Computed values

Q: What does PBE+D3 give for a substitutional Sn impurity at the Ga site in InGaAl2Sb4 (space group Amm2) (1 out of 4)?
A: The theoretical energy gap between occupied and unoccupied states is 0.000 eV.

Task: estimate the LAK result for Ta2O5 (space group Pmmn).
Answer: theoretical smallest direct gap 3.594 eV
When Ta2O5 (Amm2) is measured, the band gap is 4.0 eV (powder, diffuse reflectance).

Task: estimate the MACE-MPA-0 (machine-learned potential) result for Nb3Co5Ni3 (space group Cm).
Answer: V/N 12.6 Å^3/atom

Q: What does HSE06@PBE give for a neutral H vacancy (next to 1 P) in H4PF (space group P6_3mc) (36-atom supercell) (remark: doubtful)?
A: The theoretical maximum bandgap in the neighbourhood of the Fermi energy is 3.279 eV.

Task: estimate the HSE06@PBE result for a CsICl2(11-20) slab (space group R-3m) (t_film = 6.0 Å).
Answer: VBM depth below vacuum 6.74 eV

Q: What does optB86b-vdW give for a substitutional In impurity at the Si site (site 3 of 3) in Sn2Si3CGe4 (space group Imm2) (1 out of 9)?
A: The near-Fermi-level density of states (DOS, window half-width ≈ 0.4 eV) is 0.182 states/eV per atom.

Q: What does PBEsol give for a ZrTiO4(1 0 0) slab (space group I-4m2) (t_film = 7.8 Å)?
A: The electron affinity (EA) is 3.93 eV.

Q: What does PBE give for a substitutional Li impurity at the Zn site in MgZnF4 (space group Cmmm) (1 out of 4)?
A: The unit-cell parameter a is 6.691 Å, the unit cell dimension b is 6.710 Å, the c is 3.090 Å, the average distance from the dopant site to its 6 nearest neighbors is 2.067 Å and the relative variation of the volume per atom is -1.791 %.

Task: estimate the LDA result for NbWS4 (space group Cm).
Answer: near-Fermi-level density of states (DOS, window half-width ≈ 0.2 eV) 0.456 states/eV per atom

Task: estimate the PET-OMat-S (machine-learned potential) result for a neutral Ga vacancy in Sc2InGaN4 (space group Cmmm) (32-atom supercell, referenced to the pure elements).
Answer: defect formation energy 4.31 eV

Task: estimate the SevenNet-l3i5 (machine-learned potential) result for a Na2LiN3O6(0 1 0) slab (space group Imm2) (t_film = 5.1 Å).
Answer: surface energy 0.23 J/m2

Q: What does MACE-MPA-0 (machine-learned potential) give for CoAg (space group P-6m2)?
A: The G_H is 47.20 GPa, the Young's modulus (Voigt–Reuss–Hill average) is 126.8 GPa, the c11 is 240.3 GPa, the c12 is 145.4 GPa, the c13 is 67.62 GPa and the c33 is 197.4 GPa.

Q: What does r²SCAN give for a Ti2VN3(0 0 1) slab (space group I4/mmm) (t_film = 12.5 Å)?
A: The near-Fermi-level density of states (DOS, window half-width ≈ 0.2 eV) is 0.510 states/eV per atom.

Q: What does PBEsol give for AlIn2Ga3As6 (space group Cm)?
A: The average distance between In and its 4 nearest neighbours is 2.600 Å and the average distance between Al and its 4 nearest neighbours is 2.446 Å.

Task: estimate the PBEsol result for a substitutional Sb impurity at the Ge site in ilmenite-type ZnGeO3 (space group R-3) (1 out of 8).
Answer: theoretical maximum bandgap in the neighbourhood of the Fermi energy 1.920 eV and theoretical energy gap between occupied and unoccupied states 0.000 eV

Task: estimate the PBEsol result for Na2FeCdAs2 (space group P-4m2).
Answer: V/N 20.7 Å^3/atom

Q: What does MACE-MPA-0 (machine-learned potential) give for a neutral O interstitial in Pb2TiHfO6 (space group Pmm2) (30-atom cell, from the pure elements)?
A: The defect formation energy is 0.98 eV.

Task: estimate the RPBE result for Ta6CN5 (space group Amm2).
Answer: theoretical band gap E_g 0.00 eV

Task: estimate the PW91 result for TaSiC2 (space group P3m1).
Answer: near-Fermi-level density of states (DOS, window half-width ≈ 0.4 eV) 0.334 states/eV per atom

Task: estimate the revTPSS result for a substitutional Ge impurity at the Ta site in Ba2RuTaO6 (space group Fm-3m) (1 out of 4) (remark: doubtful: it includes the strain energy of another functional's geometry).
Answer: substitution energy E_sub 5.27 eV

Task: estimate the PBEsol result for Cs4SnPb3I12 (space group Im-3m).
Answer: V/N 48.5 Å^3/atom

Q: What does PBE+D3(BJ) give for a LiAg2Cd(1 1 0) slab (space group P4/mmm) (t_film = 6.8 Å)?
A: The WF is 3.93 eV.

Q: What does SevenNet-l3i5 (machine-learned potential) give for Cd3SeTe2 (space group Imm2)?
A: The V/N is 34.2 Å^3/atom.

Q: What does PBE+D3(BJ) give for a (10-11) slab of brizziite (NaSbO3) (t_film = 18.0 Å)?
A: The electron affinity (EA) is 4.67 eV.

Q: What does PET-OMat-S (machine-learned potential) give for a substitutional P impurity at the Te site (3-fold site) in In3Te4 (space group R-3m) (1 out of 16) (remark: doubtful: it includes the strain energy of another functional's geometry)?
A: The substitution energy E_sub is 1.00 eV.

Q: What does PBEsol give for a 2D sheet of InS (space group P6_3/mmc) (4 monolayers)?
A: The VBM depth below vacuum is 5.89 eV.

Q: What does PBE give for the (11-20) surface of In2AsSb (space group P3m1) (6.8 Å film)?
A: The average nearest-neighbor distance is 2.709 Å, the film thickness measured between the outermost atomic centers is 5.225 Å and the closest atom–atom distance is 2.637 Å.

Task: estimate the HSE06@PBE result for a wurtzite SnC(11-20) slab (space group P6_3mc) (10.7 Å film with H-terminated surfaces).
Answer: VBM depth below vacuum 5.00 eV

Task: estimate the PBE result for a neutral Se vacancy (next to 4 Zn) in CdZnSSe (space group P3m1) (36-atom cell).
Answer: average outward relaxation of the first-neighbor shell around the defect -0.043 Å and largest atomic shift in the host crystal 0.908 Å

Q: What does rev-vdW-DF2 give for HfSnSe2Te2 (space group Pm)?
A: The near-Fermi-level density of states (DOS, window half-width ≈ 0.2 eV) is 0.284 states/eV per atom.

Q: What does SevenNet-l3i5 (machine-learned potential) give for CdZnO2 (space group R-3m)?
A: The V/N is 11.9 Å^3/atom.

Q: What does HSE06@PBE give for Li2BiSbO6 (space group R3)?
A: The theoretical band gap E_g is 3.07 eV.